Calculated properties

At the GGA-PBEsol level, Sc2CuAl3 [P-6m2] shows a cell volume per atom of 17.2 Å^3/atom.
At the HSE06 hybrid DFT level, orthorhombic W$_2$RuNi [Pmm2] (-1% uniaxial strain along [001]) (remark: without LO-TO splitting) shows an ω$_{max}$(Γ) of 245 cm-1.
According to r2SCAN meta-GGA, hexagonal CaAuSi [P$\bar{6}$m2] (on the lattice of SrAuSi) has a phonon resistivity ρ$_{ph}$ perpendicular to c at T = 300 K of 15.14 micro-ohm cm, a phonon-limited electrical resistivity ρ$_c$ at 300 K of 61.73 micro-ohm cm, an e-ph coupling constant of 0.484 and an electron mean free path λ (300 K) of 7.394 nm.
At the HSE06 hybrid DFT level, Hf2SiO [P63/mmc] (+1.5% biaxial strain in the (0001) plane) shows an E(ε) − E(0) of 5.140 meV atom⁻¹ and an average in-plane stress (σ$_{xx}$ + σ$_{yy}$)/2 (tensile > 0) of 3.471 GPa.
According to GGA-PBEsol, ilmenite-type NaMnCl$_3$ (+1.5% biaxial strain in the (11-20) plane) has a highest spin magnetic moment among all atomic sites of 4.445 Bohr magnetons, an E(ε) − E(0) of 1.359 meV atom⁻¹ and an average in-plane stress (σ$_{xx}$ + σ$_{yy}$)/2 (tensile > 0) of 0.629 GPa.
At the r2SCAN+D3(BJ)-ATM+SOC level, tetragonal Zr$_3$AgZn$_2$ [P4mm] shows a cell volume per atom of 18.9 Å^3/atom.
At the PET-MAD-S 1.6 (machine-learned potential) level, Ge2SiC [Pmm2] (-1.5% biaxial strain in the (001) plane) (remark: doubtful: it relaxed to a cell whose proportions differ from the given one's by over 8%) shows a cell volume per atom of 15.6 Å^3/atom.
At the HSE06 hybrid DFT level, PtAuAl2 [Fm-3m] (remark: doubtful: it includes the strain energy of another functional's geometry) shows a heat of formation of -0.69 eV atom⁻¹.
According to SCAN, tetragonal Hf$_2$TiCN$_2$ [I4/mmm] has a density of states within about 0.2 eV of the Fermi energy of 0.252 states/eV per atom.
According to HSE06 hybrid DFT, trigonal Zr$_2$C [P$\bar{3}$m1] (remark: without LO-TO splitting) has an ω$_{max}$(Γ) of 567 cm-1.
At the PET-OMat-S (machine-learned potential) level, tetragonal Zr$_8$LiPdAg$_2$ [I4/mmm] shows a heat of formation of -0.16 eV atom⁻¹.
According to PET-MAD-S 1.6 (machine-learned potential), tetragonal NaCaBN$_2$ [I$\bar{4}$m2] has an arithmetic mean of the Voigt and Reuss shear moduli of 9.25 GPa, a VRH Young's modulus of 26.34 GPa, an elastic stiffness coefficient c$_{11}$ of 81.39 GPa, an elastic stiffness coefficient c$_{12}$ of 49.92 GPa, an elastic stiffness coefficient c$_{13}$ of 43.46 GPa and an elastic stiffness coefficient c$_{33}$ of 85.13 GPa.
According to r2SCAN meta-GGA, rhombohedral AuBiS$_2$ [R$\bar{3}$m] (+1.5% biaxial strain in the (0001) plane) (remark: without LO-TO splitting) has an ω$_{max}$(Γ) of 389 cm-1.
In the lab, unstrained GdScO3 (Pnma) shows a highest zone-centre phonon of 669 cm⁻¹ (single crystal, polarized Raman scattering at room temperature). At the GGA-PBEsol level, orthorhombic GdScO$_3$ [Pnma] (+2% uniaxial strain along [100]) (remark: without LO-TO splitting) shows an ω$_{max}$(Γ) of 643 cm-1.
At the HSE06+D3 level, orthorhombic PNO$_2$F$_6$ [Cmmm] shows a calculated electronic band gap of 5.34 eV.
Experimentally, unstrained LaNi2P2 (I4/mmm) has a volume of 15.47 Å³/atom (diffraction). According to GGA-PBEsol, tetragonal LaNi$_2$P$_2$ [I4/mmm] (+1% biaxial strain in the (001) plane) has a cell volume per atom of 15.1 Å^3/atom.
At the HSE06 hybrid DFT level, V2Ir3Si [P4/mmm] (remark: doubtful: it includes the strain energy of another functional's geometry) shows a heat of formation of -0.67 eV atom⁻¹.
According to DFT-LDA, monoclinic ordered In$_{0.25}$Ga$_{0.5}$Al$_{0.25}$Sb$_{0.25}$P$_{0.75}$ [Pm] (remark: doubtful: it includes the strain energy of another functional's geometry) has a heat of formation of -0.29 eV atom⁻¹.
According to PET-OMAD-S (machine-learned potential), tetragonal CaMg$_2$NAs [P4/mmm] (remark: without LO-TO splitting) has an ω$_{max}$(Γ) of 521 cm-1.
Experiment gives InVO4 (phase not stated) a density of 4.61 g/cm³ (crystalline phase). At the HSE06 hybrid DFT level, InVO4 [F-43m] shows a density of 2.446 g cm⁻³, a nearest-neighbor distance averaged over all atoms of 1.741 Å, an a of 8.544 Å and a ⟨d$_{NN}$⟩ (In site, 4-fold coordination) of 2.013 Å.
According to GGA-PBEsol, tetragonal TaNi$_6$Sn [P4/mmm] has a heat of formation of -0.31 eV atom⁻¹.
According to DFT-LDA, Na4Au2PBi [Amm2] has a heat of formation of -0.39 eV atom⁻¹.
According to evGW0@PBEsol, hexagonal LaHBr$_2$ [P6$_3$/mmc] has a calculated lowest direct bandgap of 6.812 eV.
According to GGA-PBEsol, tetragonal CuIn$_3$N$_2$S$_2$ [P$\bar{4}$m2] has a cell volume per atom of 17.9 Å^3/atom.